| formula | space group | system | method | remark | volume per atom [Å^3/atom] | experimental value |
|---|---|---|---|---|---|---|
| Ge2SeS | Pmc21 | - | rev-vdW-DF2 | - | 22 | - |
| ZrNiH2 | Cmmm | - | PBE | - | 9 | - |
| ordered Mg2Hf0.5Ti0.5O4 | P222_1 | (001) biaxial strain, ε = +2.4% | PBEsol | - | 11 | - |
| Fe2CoCu | P2/m | (001) biaxial strain, ε = +1.2% | PBE | - | 12 | - |
| ordered Sn0.5Si0.25Ge0.25S2 | Pmmm | - | PBEsol | - | 21 | - |
| GaVGe2 | R3m | - | LDA | - | 16 | - |
| In3Ga2Al2P7 | R3m | (10-10) biaxial strain, ε = +1.2% | PET-OMat-S (machine-learned potential) | - | 24 | - |
| ordered PbS0.5Se0.5 | P4/mmm | - | LDA | - | 26 | - |
| Y2HfSiO7 | Cm | - | PBE | - | 15 | - |
| RuNi3Ge2Si2 | Pm | (001) biaxial strain, ε = -3% | PBEsol | - | 12 | - |
| BiInO2Se | P2/m | external pressure of 10 GPa | PBE | - | 18 | - |
| GeBr4 | P2_1/c | external pressure of 3 GPa | MACE-MPA-0+D3(BJ) (machine-learned potential) | - | 29 | GeBr4 (P21/c) at ambient pressure: volume = 34.68 Å³/atom (93 K, diffraction) |
| CoCrSbO6 | P4_2nm | - | PBE+U | - | 11 | - |
| ordered Sb1.5P2As0.5Ga | R3m | - | PET-MAD-S 1.6 (machine-learned potential) | - | 29 | - |
| HfSnP2Cl2 | Pm | - | PBE+D3(BJ) | - | 22 | - |
| WC-type NbN | P-6m2 | - | rev-vdW-DF2 | - | 11 | volume = 10.44 Å³/atom (diffraction) |
| 2H-GaAs | - | - | r2SCAN | - | 23 | GaAs (F-43m): volume = 22.59 Å³/atom (diffraction) |
| ordered Sr0.5Ca0.5ZrO3 | Pmm2 | - | SevenNet-l3i5 (machine-learned potential) | - | 15 | - |
| ordered SnSe0.5Te0.5 | R-3m | - | rev-vdW-DF2 | - | 30 | - |
| PtRu2 | P-3m1 | - | PET-OMat-S (machine-learned potential) | - | 14 | - |
| MnFeNi2 | P4/mmm | - | MACE-MPA-0 (machine-learned potential) | not the ground state | 12 | - |
| Pb2SrCl6 | I4/mmm | - | PBE | - | 35 | - |
| Pb3ZnO4 | Cm | - | rev-vdW-DF2 | - | 19 | - |
| VCrMo2N4 | P-3m1 | -1.2% biaxial strain in the (0001) plane | PBE | doubtful | 9 | - |
| SnSi7 | P3m1 | +2% biaxial strain in the (0001) plane | PBEsol | - | 22 | - |
| Ta3W2C5 | R-3m | (0001) biaxial strain, ε = +3% | r2SCAN | - | 11 | - |
| Al2TeS | Fmmm | - | r2SCAN | - | 26 | - |
| AlBN2 | P-6m2 | - | r²SCAN+rVV10 | - | 13 | - |
| SiC | P6_3/mmc | - | vdW-DF2 | - | 16 | SiC (R3m): volume = 10.35 Å³/atom (diffraction) |
| ordered Al0.5In1.5O3 | R3 | - | PBEsol | - | 12 | - |
| PtPb | P6_3/mmc | (10-10) biaxial strain, ε = +1% | PET-MAD-S 1.6 (machine-learned potential) | - | 23 | unstrained PtPb (P63/mmc): volume = 21.49 Å³/atom (diffraction) |
| calcite-type VBO3 | R-3c | ferromagnetically ordered | PBE | - | 9 | VBO3 (R-3c): volume = 8.64 Å³/atom (diffraction) |